Calculated properties

* zinc-blende BP (F-43m): PBE0 lattice constant a 4.524 Å; vs experiment: a = 4.538 Å (zincblende, 298 K)
* Ce2O3 (P-3m1): r2SCAN+D4 (remark: in its own antiferromagnetic order) net moment 0.00 μB/atom
* RbCuZrSe$_3$ (Cmcm): revPBE lattice constant a 3.965 Å, lattice constant b 15.974 Å, lattice constant c 10.337 Å; vs experiment: a = 3.895 Å (single crystal, 293 K, single-crystal X-ray diffraction, on the paper's own axes)
* NaBa$_2$Cu$_3$S$_5$ (C2/m): SCAN volume 21.2 Å³/atom; vs experiment: volume = 21.35 Å³/atom (293 K, diffraction)
* Fe$_2$As (P4/nmm): HSE06 hybrid DFT net moment 2.24 μB/atom
* B1 NaF: r2SCAN+D3 highest phonon at Γ with LO-TO splitting 430 cm⁻¹, LO phonon at Γ 430 cm⁻¹; vs experiment: zone-centre LO phonon = 418 cm⁻¹ (cubic)
* half-Heusler MnNiSb (F-43m): DFT (PBEsol) lattice constant a 5.821 Å; vs experiment: a = 5.929 Å (C1_b)
* AuTeI (P2$_1$/c), structure from r2SCAN with the rVV10 vdW correction: DD-r2SCANH with spin-orbit coupling computed least direct gap 1.34 eV; vs experiment: optical gap = 0.9 eV (approximate value, spectral reflectance)
* Heusler Ru$_2$MnGe: B3LYP lattice constant a 6.055 Å; vs experiment: a = 5.985 Å (powder)
* CaSnSiO$_5$ (C2/c): PET-OMat, Reuss's bound at 300 K, on a structure that the potential relaxed and DFT didn't bulk modulus 100 GPa
* Cs$_3$As (P6$_3$cm): r2SCAN+D3 lattice constant a 10.717 Å, lattice constant c 11.143 Å; vs experiment: a = 10.783, c = 11.147 Å (293 K, diffraction)
* FeB-type YNi (Pnma): DFT (PBEsol) volume 19.4 Å³/atom; vs experiment: volume = 20.34 Å³/atom (diffraction)